DFT-HSE06 predicts that a sheet of BiVBr6 (remark: doubtful: the run may have ended in a false, metastable or unconverged electronic or spin state) has a calculated band gap of 0.00 eV.

HSE06@PBE gives Cs2PtBr6 (cesium hexabromoplatinate) (Fm-3m) a calculated band gap of 2.47 eV. Experimentally, Cs2PtBr6 (Fm-3m) has an optical gap of 1.88 eV (powder).

DFT-r2SCAN gives Sb3B5N8 (P3m1) (on the lattice of Al3B5N8) a calculated band gap of 0.00 eV.

PBE+D3(BJ) predicts that orthorhombic tridymite (SiO2) (C2221) (-2% biaxial strain in the (001) plane) has a calculated band gap of 5.89 eV. Experiment gives unstrained SiO2 (α-quartz, P3121) a band gap of 8.9 eV.